DFT results

1. FeScLa2O6 in P4/mmm, No. 123, in the unit cell of La2ScAlO6: PBEsol density of states within about 0.2 eV of the Fermi energy 0.361 states/eV per atom, spin polarisation of the electronic states near the Fermi level -76.06 %, largest on-site spin moment 2.132 μB
2. WMoN2 in P3m1, +1% uniaxial strain along [11-20]: PBE lattice parameter along the a axis 2.938 Å, lattice parameter c 6.340 Å, theoretical density 10.71 g/cm^3, avg. NN distance r_NN 1.993 Å, shortest Mo–neighbor distance in the first coordination shell 2.002 Å, largest Mo–ligand distance in the first coordination shell 2.062 Å
3. PbAu2 in Fd-3m, No. 227, +1.6% (001) biaxial strain: r2SCAN (remark: doubtful: the k-mesh, or the interpolation on it, may be too coarse) energy relative to the unstrained structure 3.634 meV atom⁻¹, mean in-plane normal stress in the tension-positive convention 1.650 GPa
4. boehmite (HAlO2) in Cmc2_1, No. 36, -0.8% (010) biaxial strain: HSE06@PBE theoretical band gap 7.3 eV
5. Ag2ZnSiSe4 in C2, I-4 order: MACE-MPA-0+D3(BJ) (machine-learned potential) cell volume per atom 24 Å³/atom
6. SnCdRh2 in Fm-3m, No. 225, under an applied pressure of 5 GPa: PBEsol cell volume per atom 16 Å³/atom
7. MoReTe4 in P-6m2, at 3 GPa: rVV10 magnetic moment per atom 0.1 μ_B/atom
8. titanium orthosilicate in I4_1md, No. 109, +1.5% (100) biaxial strain: rigid-ion Morse (force field) energy relative to the unstrained structure 7.160 meV atom⁻¹, mean in-plane normal stress in the tension-positive convention 7.902 GPa
9. Pb2SSe in P-3m1: LDA orientationally averaged effective hole mass (harmonic average) 0.245 m_e
10. RuFeTe4 in P2/m: r2SCAN Hill-averaged shear modulus G_H 76.77 GPa, aggregate Young's modulus Y (VRH) 185.0 GPa, VRH Poisson's ratio 0.205, longitudinal sound velocity v_l (polycrystalline) 4.988 km/s, transverse wave speed c_T in a polycrystalline solid 3.038 km/s
11. carborundum in P3m1, No. 156: CHGNet 0.3.0 (machine-learned potential) cell volume per atom 10 Å³/atom; vs experimental value: SiC (R3m): volume 10.33 Å³/atom (diffraction)
12. ordered Ge0.625Si0.375 in P3m1, No. 156, uniaxial strain ∥ [11-20]: -2.4%: PBEsol mean transverse normal strain 0.514 %